Calculated properties

At the WC level, beta-Si$_3$N$_4$ in P6$_3$/m, hexagonal (at 5 GPa) shows a mean electron mass of 0.50 m_e. Experiment gives Si3N4 (amorphous) an electron mass of 0.5 m_e (film, approximate value).

At the revTPSS level, LaFeO$_3$ in R3m, rhombohedral shows a net moment of 0.00 μB/atom. In experiments on LaFeO3 (orthorhombic perovskite, Pnma), the saturation moment per atom is 0.0088 μB (single crystal, in a saturating field, weak ferromagnetic moment of canted antiferromagnet).

At the PBEsol level, CoPt$_2$Al in P3m1, trigonal (at 10 GPa) shows a lattice constant a of 2.713 Å, a lattice constant c of 8.259 Å, a density of 15.02 g/cm³, a mean distance to the nearest neighbour of 2.481 Å and a mean distance from the Pt site to its 12 nearest neighbours of 2.710 Å.

At the PBE+D3(BJ) level, ordered InSb$_{0.25}$P$_{0.75}$ in P$\bar{4}$3m, cubic shows a lowest optical phonon at the zone centre (negative if imaginary) of 59.36 cm⁻¹.

According to PBEsol, α-PbO2-type ZnF$_2$ has a lattice constant a of 4.677 Å, a lattice constant b of 5.678 Å, a lattice constant c of 5.149 Å, a density of 5.021 g/cm³ and a mean distance to the nearest neighbour of 1.998 Å. As measured, ZnF2 (P42/mnm) has a density of 4.95 g/cm³ (298 K).

According to r2SCAN+D3(BJ), Mo3ReS4Te4 in Pm, monoclinic (at 0.5 GPa) has a density of states within about 0.4 eV of the Fermi level of 0.306 states/eV per atom.

According to PBEsol, GaAlO$_3$ in R3c, rhombohedral (+0.5% uniaxial strain along [1-100]) has a mean transverse strain of -0.137 %.

At the LDA level, face-centered cubic Au (-0.8% biaxial strain in the (001) plane) shows a volume of 16.8 Å³/atom. In experiments on unstrained Au (Fm-3m), the volume is 16.96 Å³/atom (diffraction).

According to B3PW91, LiCuBr$_2$ in P$\bar{4}$m2, tetragonal (-1.5% biaxial strain in the (001) plane) has a calculated band gap of 3.09 eV.

According to PBE, hcp Tl has a volume of 31.1 Å³/atom. In experiments on it, the volume is 28.57 Å³/atom (297 K, diffraction).

According to PBE, ordered Ta$_5$Ge$_{1.5}$Si$_{1.5}$ in Fmm2, orthorhombic has a volume of 16.4 Å³/atom.

At the PET-OMat-S+D3(BJ) (machine-learned potential) level, orthorhombic perovskite SrZrO$_3$ in Pnma, orthorhombic (-0.75% uniaxial strain along [010]) shows a volume of 13.8 Å³/atom. As measured, unstrained SrZrO3 (Pnma) has a volume of 13.79 Å³/atom (diffraction).

At the HSE06@PBE level, RbLiTa2O6 in Amm2 (-1% biaxial strain in the (001) plane) shows a calculated smallest direct gap of 4.781 eV.

At the MACE-MPA-0 (machine-learned potential) level, HfVCSi in R3m, rhombohedral shows a shear modulus (Hill average) of 58.61 GPa, a Young's modulus (Hill average) of 153.5 GPa, an elastic constant C11 of 245.3 GPa, an elastic constant C12 of 95.21 GPa, an elastic constant C13 of 95.10 GPa and an elastic constant C33 of 167.4 GPa.

According to PET-OMat-S (machine-learned potential), Zn$_2$Al$_2$O$_5$ in P6$_3$/mmc, hexagonal (at 12 GPa) has a volume of 9.9 Å³/atom.

At the PBEsol level, GeSnO4 in P63 shows a density of 3.457 g/cm³, a mean distance to the nearest neighbour of 1.773 Å, a lattice constant a of 5.393 Å, a lattice constant c of 9.741 Å and a mean distance from the Sn site to its 4 nearest neighbours of 1.939 Å.

According to PET-OMat-S (machine-learned potential), cubic Li3Bi in Fm-3m has a bulk modulus of 27 GPa.

At the PBE0@PBE level, sphalerite (ZnS) (+1% biaxial strain in the (111) plane, other dimensions held) shows a calculated band gap of 3.93 eV. As measured, unstrained ZnS (sphalerite, F-43m) has a band gap of 3.6 eV (at Γ).

According to PBEsol, NaAlSi in P4/nmm, tetragonal (+1.5% biaxial strain in the (001) plane) has a density of states within about 0.2 eV of the Fermi level of 0.137 states/eV per atom, an energy relative to the unstrained cell of 2.441 meV/atom and a mean in-plane stress, positive in tension of 1.495 GPa.

At the PBE level, Zr3SiO8 in P4/mmm (on the lattice of Zr3TiO8) (remark: doubtful) shows a hole mass (harmonic mean over directions) of 1.089 m_e.

According to PBE, monoclinic Li$_2$ZrO$_3$ (+0.5% biaxial strain in the (001) plane) has a volume of 10.5 Å³/atom.

At the PBEsol level, ordered Ge$_{0.875}$Si$_{0.125}$ in P3m1, trigonal shows an elastic constant C44 of 42.41 GPa.

According to revPBE, Fe2IrAl in P4/mmm has a net moment of 1.05 μB/atom.

According to r²SCAN, ordered HgS$_{0.5}$Se$_{0.5}$ in P6$_3$mc, hexagonal has a lowest optical phonon at the zone centre (negative if imaginary) of 14.45 cm⁻¹.